Calculated properties

WC-type zirconium monosulfide (#187) by PET-OMat-S (machine-learned potential) → volume 17.9 Å³/atom [measured: ZrS (P4/nmm): volume 19.88 Å³/atom (diffraction)]
Ga<sub>3</sub>O<sub>6</sub>Ti (#146) by optB88-vdW → net magnetic moment μ 0.09 μ_B/atom